First-principles data

crystal  space group  case  functional  result  measured
cubic Pb2TiAsO6  Fm-3m, #225  P = 4 GPa  LAK  volume 12 Å^3/atom  -
monoclinic Sr2HfRuO6  C2/m, #12  -  MACE-MPA-0 (machine-learned potential)  compression modulus 157 GPa  -
Y2MnIrPb2  P-4m2  -  PET-OMat-S (machine-learned potential)  volume 24 Å^3/atom  -
coloradoite (mercury telluride)  -  lattice parameters set to CdTe values  PET-OMAD-S (machine-learned potential)  polycrystalline longitudinal sound velocity 2.567 km/s; transverse elastic wave velocity in the polycrystal 1.065 km/s; Debye temperature from elastic constants 110.4 K  unstrained HgTe (F-43m): longitudinal speed of sound = 2.76 km/s (298 K); unstrained HgTe (cubic, F-43m): Debye temperature = 143 K
Sb2AsPO8  -  freestanding sheet  r2SCAN meta-GGA  lattice parameter a 4.848 Å; lattice parameter b 6.844 Å; average nearest-neighbour interatomic distance 1.676 Å; geometric thickness (center to center of the outermost atoms) 3.220 Å  -
orthorhombic HfGeO4 (hafnium germanate)  Cmmm, #65  -  WC  hole effective mass mh* harmonically averaged over directions 1.698 m_0  -
rock-salt zinc oxide  Fm-3m, #225  under biaxial strain of +0.8% in the (001) plane  PET-OMat-S (machine-learned potential)  volume 10 Å^3/atom  unstrained ZnO (P63mc): volume = 11.90 Å³/atom (293 K, diffraction)
rhombohedral LaLuO3 (lanthanum lutetium oxide)  R-3c, #167  -  PW91  formation energy from the elements -3.5 eV/atom  -
tetragonal Ba2ZrSnO6  P4/mmm, #123  uniaxial [001] strain of +3%  DFT (PBEsol)  mean ε_trans -0.630 %  -
orthorhombic RuB4 (ruthenium tetraboride)  Pnnm, #58  uniaxial [100] strain of +1.2%  PET-OMAD-S (machine-learned potential)  volume 8 Å^3/atom  -
rhombohedral NaAgIBr  R3m, #160  -  DFT (PBE)  elastic constant C11 20.01 GPa; elastic constant C12 20.89 GPa; elastic constant C13 12.09 GPa; elastic constant C33 27.29 GPa; elastic constant C44 1.53 GPa  -
monoclinic zirconia  P2_1/c, #14  under biaxial strain of -3% in the (001) plane  DFT (PBEsol)  strain energy 26.56 meV per atom; average in-plane stress (σxx + σyy)/2 (tensile > 0) -11.97 GPa  -